Calculated properties

GGA-PBE predicts that As substituting for Sn in hexagonal diamond Sn [P63/mmc] (2.78% As) has a near-Fermi-level density of states (DOS, window half-width ≈ 0.4 eV) of 0.167 states/eV per atom.

GGA-PBE predicts that NiAl₂(0 0 1) [Immm, no. 71] (12.0-Å-thick slab) has an electron work function of 4.12 eV.

r²SCAN gives a Cd_Al center (site 5 of 5) in ordered W₀.₅Mo₀.₅Al₅ [P312, no. 149] (substituted fraction x = 1/40) (remark: doubtful: it includes the strain energy of another functional's geometry) a ΔE_sub of 1.46 eV.

HSE06@PBE gives SnSi₅(11-20) [P3m1, no. 156] (6.0 Å slab, dangling bonds saturated with H) an E_vac − E_CBM of 3.09 eV.

GGA-PBEsol gives an O_N center (site 3 of 3) in GaAl₅N₃P₃ [Cm, no. 8] (substituted fraction x = 1/9) a computed occupied-unoccupied gap of 0.000 eV.

revPBE predicts that InBi [P4/nmm] (remark: doubtful) has a near-Fermi-level density of states (DOS, window half-width ≈ 0.2 eV) of 0.264 states/eV per atom.

DFT-LDA gives ZnCdO2 [P4/mmm] a near-Fermi-level density of states (DOS, window half-width ≈ 0.4 eV) of 0.043 states/eV per atom.

GGA-PBEsol gives a (10-10) thin film of CV₂ (roughly 10 Å in thickness, outermost V sites occupied by Nb) an electron work function of 3.45 eV.

GGA-PBE predicts that Zn₂InAl₃O₈ [Cm, no. 8] has a ρ of 5.000 g/cm3, an average nearest-neighbor distance of 1.929 Å, a unit-cell edge length a of 17.25 Å, a b-axis length of 3.179 Å, a lattice parameter c of 5.543 Å and a β (conventional cell) of 96.53 deg.

PET-OMat-S+D3(BJ) (machine-learned potential) predicts that ZrSnS₄ [P2/m, no. 10] has a modulus of rigidity (Hill average) of 22.76 GPa, an E_Hill of 57.35 GPa and a νH of 0.260.

BLYP predicts that a Ga_Ti center in Sr₂HfTiO₆ [I4/m, no. 87] (substituted fraction x = 1/4) (remark: doubtful: it includes the strain energy of another functional's geometry) has a ΔE_sub of 6.58 eV.

r²SCAN predicts that a neutral V_Co center in Fe₄Co₃Pd [Im-3m, no. 229] (simulation box of 32 atoms) has a near-Fermi-level density of states (DOS, window half-width ≈ 0.4 eV) of 0.619 states/eV per atom, a spin polarization ratio near the Fermi energy of -55.51 % and a largest local spin magnetic moment μ_spin of 3.152 Bohr magnetons.

PBE0@PBE gives the (11-20) surface of HgMgSeTe [R3m] (13.5 Å film) an ionization potential (IP) of 6.07 eV.

GGA-PBE gives TaW₃Ag(0 1 0) [Cm, no. 8] (6.8-Å-thick slab) a near-Fermi-level density of states (DOS, window half-width ≈ 0.2 eV) of 0.857 states/eV per atom.

GGA-PBEsol predicts that delta-HfN has an average volume per atom of 11.3 Å³/atom. Experimentally, HfN (Fm-3m) has a volume of 11.53 Å³/atom (diffraction).

PBE+D3 predicts that Sn5Si2Ge [I-42m] has a near-Fermi-level density of states (DOS, window half-width ≈ 0.4 eV) of 0.044 states/eV per atom.

GGA-PBEsol predicts that a neutral Hᵢ center in rocksalt ZnO (simulation box of 32 atoms) has a maximum change in position of a host atom of 0.237 Å.

r2SCAN+rVV10 predicts that a nanosheet of α-GeSe [Pnma, no. 62] (2L) has an ionization potential (IP) of 4.70 eV. When GeSe (orthorhombic layered, Pnma) is measured, the ionisation energy is 5.48 eV (XPS).

AM05 predicts that 2H-AlP(11-20) (5.8-Å-thick slab) has a computed band gap of 1.19 eV. Experiment gives bulk AlP (F-43m) a band gap of 2.42 eV (298 K).

GGA-PBEsol gives Ga₃PAsSb [P3m1, no. 156] a unit-cell edge length a of 4.057 Å, a lattice parameter c of 9.967 Å, a ρ of 5.106 g/cm3, an average nearest-neighbor distance of 2.438 Å and a closest atom–atom distance of 2.346 Å.

GGA-PBEsol gives Pb₃S₂Se [I4/mmm, no. 139] (remark: without LO-TO splitting) a maximum zone-center phonon frequency (no LO-TO splitting) of 184 cm-1.

GGA-PBEsol gives ordered TaAs₁.₅P₀.₅(0 1 0) [Cm, no. 8] (6.7-Å-thick slab) a surface energy per unit area of 1.92 J/m².

DFT-LDA gives zincblende CdS(1 1 0) (10.5-Å-thick slab) (remark: doubtful: it includes the strain energy of another functional's geometry) a surface energy per unit area of 0.51 J/m².

GGA-PBEsol predicts that 3C-SiC(1 1 0) (20.0 Å slab, dangling bonds saturated with H) has a z_max − z_min of the non-H nuclei in the slab of 18.50 Å and a shortest distance between non-H atoms of 1.871 Å.